First-principles data

NaO₂RbZn in No. 15 by r²SCAN+D3(BJ) -> directional harmonic mean hole mass ⟨1/mh*⟩⁻¹ 1.612 m0
Cd₂CuO₄Zn in No. 111 by PBEsol+DMFT -> largest long-lived d-shell local moment in the paramagnetic state 0.953 Bohr magnetons, maximum instantaneous local moment of a d shell 0.985 Bohr magnetons
Cu₂GaSnSr in No. 44 by PET-MAD-S 1.6 (machine-learned potential) -> compression modulus 63 GPa
lead(IV) chloride (PbCl₄) in No. 15, at 4.5 GPa by MACE-MPA-0+D3(BJ) (machine-learned potential) -> atomic volume 24.7 Å³/atom [measured: PbCl4 (C2/c) at ambient pressure: volume = 30.40 Å³/atom (150 K, diffraction)]